DFT results

Ta2NbIr3Ga3 (space group Ama2) by PBEsol → volume 15.2 Å3/atom
rhombohedral YCuS2 (space group No. 166) by HSE06 → volume 25.5 Å3/atom; vs experiment: YCuS2 (Pnma): volume = 21.06 Å³/atom (diffraction)
monoclinic C2I4O2Pt2 (space group No. 15), at 4 GPa by rVV10 → volume 23.8 Å3/atom
orthorhombic CrC (space group No. 63) by PBEsol → volume 7.9 Å3/atom
tetragonal PbSnO3 (space group No. 99) by PBEsol → volume 13.8 Å3/atom; vs experiment: PbSnO3 (Fd-3m): volume = 15.39 Å³/atom (diffraction)
PaRu2In (space group Fm-3m), +0.8% biaxial strain in the (001) plane by PET-MAD-S 1.6 (machine-learned potential) → volume 18.2 Å3/atom
rhombohedral Nb2TiTa2C5 (space group No. 160) by PBEsol → volume 10.8 Å3/atom
In5AlP4Sb2 (space group Cm) by PBEsol → volume 27.4 Å3/atom